Calculated properties

Q: What does r2SCAN0 give for Cs2CaMgF6 (R-3m)?
A: The volume per atom is 17 Å³/atom.

Task: estimate the r2SCAN result for RbAu3Se2 (P-3m1).
Answer: volume per atom 30 Å³/atom
In the lab, RbAu3Se2 (P-3m1) shows a volume of 28.17 Å³/atom (diffraction).

Q: What does r2SCANh give for CoCr5O9 (P-1)?
A: The volume per atom is 9 Å³/atom.

Task: estimate the r2SCAN+rVV10 result for Rb2S (rubidium sulphide) (P4_2/mnm).
Answer: volume per atom 46 Å³/atom
As measured, Rb2S (Fm-3m) has a volume of 37.31 Å³/atom (diffraction).